Q: What does GLLB-SC give for BaSeTe (Cc)?
A: The computed smallest direct gap is 1.179 eV.

Task: estimate the HSE06@PBE result for GeO6Si2 (C2).
Answer: computed smallest direct gap 6.867 eV

Q: What does HSE03 give for a sheet of SnBiSbTe4?
A: The computed smallest direct gap is 0.983 eV.

Q: What does HSE06@PBE give for Ga3PAs2 (Cm) (-1% uniaxial strain along [010])?
A: The computed smallest direct gap is 1.334 eV.

Task: estimate the HSE06@PBE result for Br2NbSe2 (C2/m) (+3.6% (001) biaxial strain).
Answer: computed smallest direct gap 1.239 eV

Q: What does HSE give for ScAlBN3 (P3m1)?
A: The computed smallest direct gap is 3.445 eV.

Q: What does HSE give for Ge4Si3Sn (Amm2) (+1.2% (001) biaxial strain)?
A: The computed smallest direct gap is 0.672 eV.

Task: estimate the HSE result for Ruddlesden–Popper KLaO4Ti.
Answer: computed smallest direct gap 4.222 eV
Experiment gives KLaO4Ti (P4/nmm) a band gap of 4.09 eV (powder).

Q: What does HSE06@PBE give for Cd2MgTe4Zn (I-4) (+0.5% (001) biaxial strain)?
A: The computed smallest direct gap is 1.773 eV.

Task: estimate the revPBE result for InN6Sc4Y (Pm).
Answer: computed smallest direct gap 0.574 eV

Q: What does HSE06@PBE give for LiNaNb2O6 (R3)?
A: The computed smallest direct gap is 5.166 eV.

Q: What does HSEsol give for rock-salt magnesium sulfide (-1.5% strain along [001], no Poisson relaxation)?
A: The computed smallest direct gap is 4.960 eV.

Q: What does GGA-PBEsol give for AlGaInN3 (P3m1) (+1.5% (0001) biaxial strain)?
A: The computed smallest direct gap is 0.785 eV.

Q: What does GGA-PBEsol give for Cd2GeLi4S8Sn (Pm)?
A: The computed smallest direct gap is 2.067 eV.

Q: What does GFN1-xTB (tight binding) give for GeN8Si5 (Pm) (+1% axial strain in the [010] direction)?
A: The computed smallest direct gap is 4.123 eV.

Q: What does PBE+D3(BJ) give for SnF4 (I4/mmm)?
A: The computed smallest direct gap is 3.307 eV.

Q: What does AM05 give for InAl2GaS6 (R3) (+1.2% biaxial strain in the (11-20) plane)?
A: The computed smallest direct gap is 1.802 eV.

Task: estimate the HSE06@PBE result for PbCdS2 (Cm).
Answer: computed smallest direct gap 1.925 eV

Q: What does HSE06@PBE give for InGa3O6 (Cm)?
A: The computed smallest direct gap is 3.490 eV.
As measured, In0.5Ga1.5O3 (alloy, monoclinic beta-Ga2O3 type (dominant), C2/m) has a band gap of 4.55 eV (film).

Q: What does r2SCANh give for h-scandium nitride (P63/mmc) (from an initial WZ structure)?
A: The computed smallest direct gap is 2.253 eV.
In the lab, ScN (rock-salt, Fm-3m) shows a smallest direct gap of 2.1 eV.

Q: What does PBE0@PBE give for yttrium tantalate (YTaO4) (P21)?
A: The computed smallest direct gap is 5.937 eV.
Experimentally, YTaO4 (C2/c) has a band gap of 5.0 eV (transmittance).

Task: estimate the HSE06@PBE result for GeOs4Si3 (R3) (+1.5% (11-20) biaxial strain).
Answer: computed smallest direct gap 0.902 eV

Task: estimate the PW91 result for titanium dioxide (TiO2) (P3221) (+1.6% (0001) biaxial strain).
Answer: computed smallest direct gap 3.409 eV
Experiment gives unstrained TiO2 (anatase, I41/amd) a smallest direct gap of 3.5 eV.

Q: What does HSE06@PBE give for Ga2LaO6Y (P4/mmm) (at 6 GPa)?
A: The computed smallest direct gap is 4.950 eV.